Experimentally, TaON (C2/m) has a volume of 13.51 Å³/atom (diffraction). At the DFT-r2SCAN level, γ-TaON shows a volume per atom of 13 Å³/atom.
When CaRh2O4 (Pnma) is measured, the volume is 10.48 Å³/atom (diffraction). At the r²SCAN+rVV10 level, CaRh<sub>2</sub>O<sub>4</sub> (space group Pnma) shows a volume per atom of 11 Å³/atom.
At the DFT-r2SCAN level, Ba<sub>4</sub>FePaO<sub>8</sub> (space group Cmmm) shows a volume per atom of 17 Å³/atom.
Measurements on Cs2AgTaS4 (Fddd) find a volume of 32.40 Å³/atom (diffraction). According to r²SCAN+rVV10, Cs<sub>2</sub>AgTaS<sub>4</sub> (space group Fddd) has a volume per atom of 32 Å³/atom.
Experimentally, CsSb2F7 (C2/c) has a volume of 18.57 Å³/atom (diffraction). According to r²SCAN+rVV10, CsSb<sub>2</sub>F<sub>7</sub> (space group C2/c) has a volume per atom of 17 Å³/atom.
According to DFT-r2SCAN, Au<sub>6</sub>Zn<sub>8</sub>Sn (space group R-3) has a volume per atom of 18 Å³/atom.
At the DFT-r2SCAN level, Ga3AlSb4 (space group I-42m) shows a volume per atom of 29 Å³/atom.
Experimentally, ZnGeAs2 (I-42d) has a volume of 22.40 Å³/atom (diffraction). According to DFT-r2SCAN, chalcopyrite ZnGeAs2 (space group I-42d) has a volume per atom of 23 Å³/atom.